Calculated properties

## PdNiGe2 (Pmn2_1, No. 31)
MACE-MPA-0 (machine-learned potential) results
cell volume per atom: 15.2 Å3/atom

## MgCdSSe (P3m1)
DFT (PBEsol) results
cell volume per atom: 25.3 Å3/atom

## alpha-V2O5 (Pmmn, No. 59)
DFT (PBEsol) results
cell volume per atom: 12.6 Å3/atom
measured: volume = 12.80 Å³/atom (292 K, diffraction)

## Sb4Se3Te3 (P-1)
PBE+D3(BJ) results
cell volume per atom: 29.3 Å3/atom

## ordered NiSn0.125Ge0.125Si0.75 (Amm2, No. 38)
DFT (r2SCAN) results
cell volume per atom: 12.2 Å3/atom

## Cd4Mg3ZnTe8 (I-4m2)
DFT (PBEsol) results
cell volume per atom: 32.8 Å3/atom

## ordered SrZr0.5Ti0.5O3 (Fm-3m, No. 225)
rigid-ion Morse (force field) results
cell volume per atom: 13.1 Å3/atom

## ZrTiO4 (C2)
SevenNet-l3i5+D3(BJ) (machine-learned potential) results
cell volume per atom: 13.2 Å3/atom

## A-type Y2O3 (P-3m1, No. 164)
MACE-MPA-0 (machine-learned potential) results
cell volume per atom: 13.9 Å3/atom
measured: Y2O3 (Ia-3): volume = 14.90 Å³/atom (295 K, diffraction)

## SiO2 (Pna21)
MACE-MPA-0 (machine-learned potential) results
cell volume per atom: 15.7 Å3/atom
measured: SiO2 (P3121): volume = 12.58 Å³/atom (diffraction)

## SnPb2Mg3Se6 (C2/m, No. 12)
PET-OMat-S (machine-learned potential) results
cell volume per atom: 25.1 Å3/atom

## Ti2TaNbCo12 (I4/mmm)
DFT (PBEsol) results
cell volume per atom: 11.2 Å3/atom